r2SCAN+rVV10 gives Ag₂CdGeTe₃Se [No. 8] a bulk modulus B0 of 45 GPa.

r2SCAN meta-GGA predicts that La₆N₅ [No. 12] has a bulk modulus B0 of 92 GPa.

r2SCAN meta-GGA gives Li2HfWO6 [R3] a bulk modulus B0 of 127 GPa.

r2SCAN meta-GGA gives D03 Fe₃Co [No. 225] a bulk modulus B0 of 203 GPa.

r2SCAN meta-GGA predicts that Ca₅Al₂Sb₆ [No. 55] has a bulk modulus B0 of 43 GPa. As measured, Ca5Al2Sb6 (Pbam) has a bulk modulus of 39.4 GPa (polycrystal, 300 K, ultrasonic sound velocities).

r2SCAN+rVV10 gives Na₂Zr(OH)₆ [No. 146] a bulk modulus B0 of 36 GPa.

r2SCAN+rVV10 predicts that Sr₄CaTe₅ [No. 87] has a bulk modulus B0 of 38 GPa.

r2SCAN meta-GGA gives pyrochlore Hg₂Nb₂O₇ a bulk modulus B0 of 168 GPa.

r2SCAN meta-GGA gives Ca₈Ga₈O₁₉ [No. 8] a bulk modulus B0 of 137 GPa.

r2SCAN meta-GGA predicts that Y₂Pt₈B [No. 38] has a bulk modulus B0 of 184 GPa.

r2SCAN+rVV10 gives NaSc₃(H₂PO₃)₆(HPO₃)₂ [No. 2] a bulk modulus B0 of 37 GPa.

r2SCAN meta-GGA gives Hf4CuSi3 [Pmm2] a bulk modulus B0 of 156 GPa.

r2SCAN+rVV10 predicts that K₂Zn(NH₂)₄ [No. 2] has a bulk modulus B0 of 20 GPa.

r2SCAN meta-GGA gives CuCo4InSe8 [F-43m] a bulk modulus B0 of 93 GPa.

r2SCAN meta-GGA predicts that AgGaSeS [No. 9] has a bulk modulus B0 of 61 GPa.

r2SCAN meta-GGA gives La₂Mn₂Si₂N [No. 12] a bulk modulus B0 of 86 GPa.